Computed values

When Cs2Rb2V3F10 [I4/mmm] is calculated with r2SCAN+U, the ρ_calc is 4.64 g/cm³ and the decomposition energy (negative if stable) is 17 meV per atom. When NaF₂ [Immm] is calculated with r2SCAN+rVV10, the net magnetic moment μ is 0.0 μB per atom. We ran PBE on Na₂CoS₂ [Ibam] and found that its ρ_calc is 2.76 g/cm³, its decomposition energy (negative if stable) is 85 meV per atom and its crystal binding energy relative to isolated atoms is 3.42 eV atom⁻¹. When CePd₂As₂ [I4/mmm] is calculated with r²SCAN, the V/N is 19 Å³/atom. We ran r2SCAN+D4 on (C₂H₆O)(Cl₂) [Cm] and found that its formation enthalpy is -0.3 eV atom⁻¹. When Fe₃CoP₂ [Amm2] is calculated with r²SCAN, the net magnetic moment μ is 0.9 μB per atom. When Co₂Ge₃O₈ [R3̄m] is calculated with r2SCAN+U, the ρ_calc is 5.53 g/cm³ and the decomposition energy (negative if stable) is 96 meV per atom. Measurements on Co2Ge3O8 (ordered spinel, P4332) find a density of 5.51 g/cm³ (X-ray density). We ran r²SCAN on SrCoN [Cmcm] and found that its V/N is 18 Å³/atom. We ran r2SCAN+U on strontium molybdate(IV) [C2/m] and found that its ρ_calc is 5.99 g/cm³ and its decomposition energy (negative if stable) is 8 meV per atom. In the lab, SrMoO3 (cubic perovskite, Pm-3m) shows a density of 6.127 g/cm³ (theoretical density). We ran PBE on Ta₂VRu₃ [C2/m] and found that its maximum on-site magnetic moment is 0.79 μB, its saturation magnetisation μ_0M_s is 0.00 T, its magnitude of the spin polarisation P at the Fermi energy is 0.0 % and its energy of the lowest non-ferromagnetic order relative to the ferromagnetic state is -13.9 meV per magnetic atom. When vanadium(II) chloride [Fd3̄m] is calculated with r2SCAN+rVV10, the formation enthalpy is -1.8 eV atom⁻¹. As measured, VCl2 (P-3m1) has a formation enthalpy of -452 kJ/mol (298 K). We ran PBE on anti-Ruddlesden–Popper Ca₄As₂O [I4/mmm] and found that its formation enthalpy is -1.7 eV atom⁻¹. When FeSb2 [Pnnm] is calculated with r2SCAN+rVV10, the modulus of rigidity (G) is 63 GPa and the E-modulus is 152 GPa. We ran r2SCAN+rVV10 on Ni₂PdS₆ [P2₁/c] and found that its ρ_calc is 4.39 g/cm³, its decomposition energy (negative if stable) is 86 meV per atom and its crystal binding energy relative to isolated atoms is 3.97 eV atom⁻¹. When CdZnAsBr₇ [P6₃mc] is calculated with r2SCAN+D4, the V/N is 33 Å³/atom. When KNbW₂Se₆ [P6̄2m] is calculated with r2SCAN+rVV10, the net magnetic moment μ is 0.0 μB per atom. When NaCrVF₆ [P4₂nm] is calculated with PBE, the maximum on-site magnetic moment is 2.72 μB, the saturation magnetisation μ_0M_s is 0.61 T, the magnitude of the spin polarisation P at the Fermi energy is 100 % and the energy of the lowest non-ferromagnetic order relative to the ferromagnetic state is 9 meV per magnetic atom. We ran r2SCAN+rVV10 on Hg₂AsCl₂ [C2/m] and found that its formation enthalpy is -0.6 eV atom⁻¹. We ran r²SCAN on CsFe(CO₃)₂ [I4̄2d] and found that its net magnetic moment μ is 0.0 μB per atom. We ran r2SCAN+D4 on AsBr₃Cl₁₄ [R3] and found that its V/N is 29 Å³/atom. We ran G0W0@HSE06 on NaCl-type cesium hydride and found that its smallest direct quasiparticle gap from G0W0 on top of HSE06 is 4.86 eV and its difference between the lowest direct and fundamental band gaps (E_dir − Eg) from G₀W₀ on top of HSE06 is 0.00 eV. Experimentally, it has a band gap of 4.4 eV (at zero pressure). We ran r2SCAN+rVV10 on K₃AgAu₂Bi₂ [C2/m] and found that its formation enthalpy is -0.3 eV atom⁻¹. When NaInF₄ [I4₁/amd] (ion: F, by: vacancy) is calculated with the learned potential PET-MAD (on structures that it relaxed and DFT didn't), the MLIP energy barrier for fluorine migration via the vacancy mechanism is 0.03 eV and the F vacancy migration barrier for 3D diffusion (machine-learning potential) is 0.11 eV. We ran r²SCAN on Ca₄Fe₄O₁₁ [Pm] and found that its V/N is 11 Å³/atom. When Na3AlH6 [P21/c] is calculated with r²SCAN, the V/N is 11 Å³/atom. In experiments on it, the volume is 10.59 Å³/atom (diffraction). We ran r2SCAN+U on SrFeSiO₄ [Cc] and found that its theoretical electronic band gap is 2.4 eV. We ran r2SCAN+rVV10 on HgAu₂SiTe₄ [I4̄] and found that its net magnetic moment μ is 0.0 μB per atom. We ran r²SCAN on Sc₂Hf₅O₁₃ [P1] and found that its formation enthalpy is -3.8 eV atom⁻¹. We ran optB86b-vdW on ErBr3 [R-3] (remark: 4f moments left out) and found that its net magnetic moment μ is 0.0 μB per atom. We ran r2SCAN+rVV10 on CsCdBrCl₂ [P4/mmm] and found that its formation enthalpy is -1.7 eV atom⁻¹. When CaMg3Se4 [Pm] is calculated with HSEsol, the V/N is 28 Å³/atom. We ran r²SCAN on RuNbO₄ [I4₁md] and found that its formation enthalpy is -2.1 eV atom⁻¹.